First-principles data

formula & symmetry & case & theory & calculated band-gap energy [eV] & experiment \\
\hline
sulvanite-type copper tantalum selenide & - & uniaxial [111] strain of +2.4%, laterally clamped & optB88-vdW & 1.57 & unstrained Cu3TaSe4 (P-43m): band gap 2.35 eV \\
SnGe3Se3Te & Pm & - & HSE06@PBE & 0.67 & - \\